First-principles data

When HfZrGe₂Si₂ (C2, no. 5) (in the ZrTiGe₂Si₂ lattice) is calculated with r2SCAN, the density of states within about 0.2 eV of the Fermi energy is 0.276 states/eV per atom. When Zn₅Cd₆Ni₂ (I-43m, no. 217) is calculated with PBE, the unit-cell edge length a is 9.604 Å. We ran r2SCAN on Ti₂CaBaO₆ (P4/mmm, no. 123) (under biaxial strain of -0.8% in the (110) plane) and found that its computed E_g (direct) is 2.430 eV. When AlMg (R-3m, no. 166) is calculated with PBEsol, the density of states within about 0.2 eV of the Fermi energy is 0.418 states/eV per atom and the mean magnitude of the group velocity on the Fermi surface is 11.58 10⁵ m/s. When GeGa2Te4 (R-3m) is calculated with r2SCAN+D3(BJ), the mean atomic volume is 27.2 Å³ per atom. When TiTaSiGe (Pm, no. 6) (in the ZrTiSiGe lattice) is calculated with PBE, the density of states within about 0.2 eV of the Fermi energy is 0.604 states/eV per atom. We ran PBEsol on Sn₈Cu₅Au₃ (Pm, no. 6) and found that its minimum first-shell coordination distance d_min of Au is 2.572 Å and its longest Au–neighbour distance in the first coordination sphere is 2.893 Å. We ran PBEsol on SnTiSr₂O₆ (Fm-3m, no. 225) (under biaxial strain of +1% in the (001) plane) and found that its density ρ is 5.684 g/cm³, its mean distance to the closest neighbouring atom is 2.131 Å, its minimum first-shell coordination distance d_min of Ti is 1.928 Å, its longest Ti–neighbour distance in the first coordination sphere is 1.962 Å and its out-of-plane strain ε_⊥ for the (001) orientation is -0.582 %. When SnSi₅ (Imm2, no. 44) (0.5 GPa) is calculated with GFN1-xTB (tight binding), the mean atomic volume is 23.1 Å³ per atom. When MoW (Cmme, no. 67) is calculated with r2SCAN, the density of states within about 0.2 eV of the Fermi energy is 0.493 states/eV per atom and the mean magnitude of the group velocity on the Fermi surface is 7.709 10⁵ m/s. When α-Si₃N₄ (P31c, no. 159) (under biaxial strain of -1% in the (0001) plane) is calculated with GFN1-xTB (tight binding), the strain energy per atom is 2.528 meV atom⁻¹ and the mean in-plane stress σ_∥ (positive = tensile) is -3.552 GPa. We ran PBE on a sheet of Bi3SbS3Te3 (+1% biaxial strain in its plane) and found that its mean distance to the closest neighbouring atom is 2.931 Å, its geometric thickness (center to center of the outermost atoms) is 7.131 Å, its minimum first-shell coordination distance d_min of Te is 3.007 Å and its longest Te–neighbour distance in the first coordination sphere is 3.070 Å. When Ag5Cl3I2 (Immm) (+2% biaxial strain in the (001) plane) is calculated with PET-OMat-S (machine-learned potential), the strain energy per atom is 2.356 meV atom⁻¹ and the mean in-plane stress σ_∥ (positive = tensile) is 0.778 GPa. When unstrained SnSr2O4 (Cmce) is measured, the optical gap is 4.6 eV (roughly, at an unstated temperature, by optical absorption). We ran HSE06@PBE on Ruddlesden-Popper SnSr₂O₄ (I4/mmm, no. 139) (under biaxial strain of -2% in the (001) plane) and found that its computed band gap is 4.75 eV. We ran MACE-MPA-0 (machine-learned potential) on Zn₅CdTe₆ (C222, no. 21) and found that its mean atomic volume is 27.4 Å³ per atom. We ran PBEsol on arsenopyrite-type RuSbS (uniaxially strained by +1.5% along [010], zero transverse strain) and found that its reciprocal of the direction-averaged inverse hole effective mass is 0.610 m₀, its strain energy per atom is 3.906 meV atom⁻¹ and its axial stress under uniaxial loading (tensile positive) is 4.709 GPa. As measured, WSi2 (I4/mmm) has a volume of 13.48 Å³/atom (diffraction). We ran PET-OMAD-S (machine-learned potential) on WSi₂ (Fm-3m, no. 225) and found that its mean atomic volume is 16.5 Å³ per atom. When Sb₂SeTe₂ (C2/m, no. 12) (under biaxial strain of +1% in the (001) plane) is calculated with PBEsol, the longest Te–neighbour distance in the first coordination sphere is 3.186 Å and the out-of-plane strain ε_⊥ for the (001) orientation is -0.842 %. When Zn₂AsBr (P3m1, no. 156) is calculated with LDA (remark: without LO-TO splitting), the maximum zone-center phonon frequency (no LO-TO splitting) is 283 cm^-1. When wurtzite GaP (P63mc) is calculated with GFN1-xTB (tight binding), the energy relative to zinc blende is 7.11 meV atom⁻¹. When fluorite-type PtGa2 (Fm-3m) (+1.6% biaxial strain in the (001) plane, other dimensions held) is calculated with PBE (remark: without LO-TO splitting), the maximum zone-center phonon frequency (no LO-TO splitting) is 156 cm^-1. When ZnCo₂As (Fm-3m, no. 225) is calculated with PBEsol, the mean atomic volume is 11.6 Å³ per atom. We ran MACE-MPA-0 (machine-learned potential) on P₂OTe₂ (P4/nmm, no. 129) and found that its mean atomic volume is 21.0 Å³ per atom. We ran PBEsol on FeSi-type RuSi (P213) and found that its K_0 is 230 GPa. We ran LDA on HfAl₂SrO₆ (Imm2, no. 44) and found that its m_e* is 1.16 m₀. When SnCdCs₂Cl₆ (P4/mmm, no. 123) (in the Cs₂PbSnCl₆ lattice) is calculated with PBEsol, the mean distance to the closest neighbouring atom is 2.923 Å and the average distance from the Cd site to its 6 nearest neighbors is 2.724 Å. When Tl₂CO₃ (C2/m, no. 12) is calculated with PBEsol, the reciprocal of the direction-averaged inverse hole effective mass is 2.101 m₀. Experimentally, CuLaO2 (R-3m) has a volume of 18.10 Å³/atom (diffraction). We ran PET-OMat-S (machine-learned potential) on delafossite CuLaO₂ (R-3m, no. 166) and found that its mean atomic volume is 18.3 Å³ per atom. When Th₂P₂SeS (P2₁/m, no. 11) (1 GPa) is calculated with PBEsol, the density of states within about 0.4 eV of the Fermi energy is 0.298 states/eV per atom. We ran LDA on CdSiSeTe₂ (R3m, no. 160) and found that its frequency of the lowest Γ-point optical mode (negative values denote imaginary frequencies) is 46.43 cm^-1. When defect chalcopyrite Ga₂CdSe₄ is calculated with PBE, the reciprocal of the direction-averaged inverse hole effective mass is 0.314 m₀. When CaRb₂H₂Cl₂ (P4/mmm, no. 123) is calculated with r2SCAN+rVV10 (remark: doubtful), the reciprocal of the direction-averaged inverse hole effective mass is 2.098 m₀.